With r2SCAN, we obtain for Hf4Fe7Co [P-62m] a shear elastic modulus of 86 GPa and an elastic modulus of 217 GPa.
Calculations on Y2PdO4 [Pbca] (no spin) with r2SCAN yield a mean atomic volume of 13.1 Å^3/atom.
With r2SCAN, we obtain for the Ti₂VGa (110) surface [Cmcm] a surface formation energy of 1.90 J m⁻².
Calculations on TiTa₃O₆ [R3̄] with HSE06 with spin-orbit coupling yield a calculated E_gap of 1.26 eV.
Calculations on MoO [P1̄] with r2SCAN yield a theoretical density of 7.71 g cm⁻³, an energy relative to the most stable decomposition products of 68 meV atom⁻¹, a cohesive energy (E_coh) of 5.75 eV per atom and a Fermi-level density of states of 0.27 per eV per atom.
With PBEsol+DMFT at 600 K with a fixed double counting, we obtain for KTiTe₂ [R3̄m] (double counting: fixed, bands: pbesol, kelvin: 600) a magnetic-ion share of the DMFT DOS at the gap edge where that share is smaller (0 if gapless or if a wide band sets the gap) of 0.00 %.
With r2SCAN+U, we obtain for Na₂AgCr₂O₈ [P2₁/c] an incompressibility of 25 GPa.
Calculations on Mn₂NbSn [Fm3̄m] with r2SCAN yield a shear elastic modulus of 46 GPa and an elastic modulus of 122 GPa.
With PBEsol+DMFT at 600 K, paramagnetic, we obtain for Sr₇Sc₂Hf₄V₂As₂O₁₇ [I4/mmm] (double counting: following, bands: pbesol, kelvin: 600) a paramagnetic DMFT band gap of 0.0 eV, a local magnetic moment at long times in dynamical mean-field theory of 1.57 μB and an instantaneous local moment (DFT+DMFT) of 2.37 μB.
With r2SCAN, we obtain for Sr₃VSb₃ [Cmme] a formation energy of -0.94 eV per atom.
Calculations on IrO₂ [P3̄m1] with r2SCAN yield a mean atomic volume of 12.1 Å^3/atom. As measured, IrO2 (P42/mnm) has a volume of 10.68 Å³/atom (diffraction).
Calculations on HfTa₂W₄ [P1] with r2SCAN yield a formation energy of -0.08 eV per atom.
Calculations on SrMoSiO₆ [P2] with r2SCAN yield a mean atomic volume of 15.2 Å^3/atom.
Calculations on BaZrSe₃ [C2/m] (spin-restricted) with r2SCANh yield a mean atomic volume of 29.3 Å^3/atom.
Calculations on FePt [Imma] with r2SCAN with spin-orbit coupling in second variation yield an orbital moment mL of the most magnetic atom calculated with r²SCAN of 0.061 μB.
With r2SCAN, we obtain for PaFe₂ [Fd3̄m] a shear elastic modulus of 31 GPa and an elastic modulus of 86 GPa.